Simulation summary

According to PBE, corundum-type indium oxide (R$\bar{3}$c, No. 167) ((0001) plane strained biaxially by +1.2%) has a theoretical minimum direct band gap of 0.956 eV. In the lab, unstrained In2O3 (cubic bixbyite, Ia-3) shows a band gap of 2.7 eV (single crystal, photoemission). At the r²SCAN level, KFe$_{2}$As$_{2}$ (I4/mmm, No. 139) (uniaxial [100] strain of -1%) shows an electronic density of states near the Fermi level (within about 0.2 eV) of 0.579 states/eV per atom, a spin polarization P close to the Fermi level of -17.56 % and a highest spin moment of any atom of 1.424 μ_B. According to PBEsol, ordered Hf$_{0.5}$Zr$_{0.5}$N (Amm2, No. 38) has an electronic density of states near the Fermi level (within about 0.4 eV) of 0.251 states/eV per atom. At the PBE level, ordered Ge$_{0.625}$Si$_{0.375}$ (P3m1, No. 156) shows a min. optical phonon freq. at Γ (imag. as negative) of 51.08 cm-1. According to PBEsol, Na$_{2}$Ni$_{2}$CS (P4mm, No. 99) ((001) plane strained biaxially by -1%) has an electronic density of states near the Fermi level (within about 0.2 eV) of 0.465 states/eV per atom, a ΔE vs. the undeformed cell of 1.411 meV/atom and a mean in-plane stress σ$_{∥}$ (positive = tensile) of -1.216 GPa. At the r²SCAN level, Ca$_{5}$Ga$_{2}$As$_{6}$ (Pbam, No. 55) (pressurized to 2 GPa) shows a unit-cell parameter a of 11.26 Å, a lattice parameter b of 13.01 Å, a c lattice constant of 4.112 Å, a theoretical density of 4.353 g/cm³, an average distance from each atom to its closest neighbor of 2.664 Å and a shortest Ga nearest-neighbour distance of 2.459 Å. When Ca5Ga2As6 (Pbam) is measured, a = 11.357, b = 13.224, c = 4.138 Å (diffraction, on the paper's own axes). When Ca5Ga2As6 (orthorhombic, Pbam) at ambient pressure is measured, the density is 4.11 g/cm³ (directly measured). At the LDA level, YInN$_{2}$ (R$\bar{3}$m, No. 166) shows a bulk modulus of 185 GPa. According to r²SCAN, CaCoC2O6 (R-3) has a magnetization M of 0.30 μB per atom. At the LDA level, a 2D sheet of ordered MoS$_{1.5}$Se$_{0.5}$ shows a theoretical minimum direct band gap of 1.718 eV. According to PET-OMat-S (machine-learned potential), HfTi$_{2}$VO$_{8}$ (Cmmm, No. 65) has a min. optical phonon freq. at Γ (imag. as negative) of -116.4 cm-1. At the LDA level, Sc$_{3}$AlIn$_{2}$N$_{6}$ (C2/m, No. 12) shows a mean distance between the aluminum site and the 6 closest atoms of 2.128 Å. At the PBE+D3(BJ) level, Ga$_{3}$TeSe$_{2}$ (Cm, No. 8) shows an E$_{f}$ of -0.46 eV atom⁻¹. At the SevenNet-0 (machine-learned potential) level, ordered Mg$_{0.5}$Zn$_{0.5}$CuO$_{2}$ (P3m1, No. 156) (remark: without LO-TO splitting) shows a highest-frequency Γ mode without LO–TO splitting of 512 cm-1. At the PBE+D3(BJ) level, Hf$_{2}$ZrSSe$_{5}$ (P3m1, No. 156) shows a unit-cell parameter a of 3.709 Å, a c lattice constant of 18.05 Å, a theoretical density of 6.758 g/cm³, an average distance from each atom to its closest neighbor of 2.646 Å, a shortest S nearest-neighbour distance of 2.556 Å and a distance from S to its farthest first-shell neighbor of 2.556 Å. According to SevenNet-0 (machine-learned potential), ordered Cd$_{0.5}$Hg$_{0.5}$S$_{0.875}$Se$_{0.125}$ (Pm, No. 6) has a bulk modulus of 49 GPa. According to PBE, AlN (aluminum nitride) (P6$_{3}$/mmc, No. 194) has a V/N of 8.6 A^3/atom. In the lab, AlN (P63mc) shows a volume of 10.43 Å³/atom (diffraction).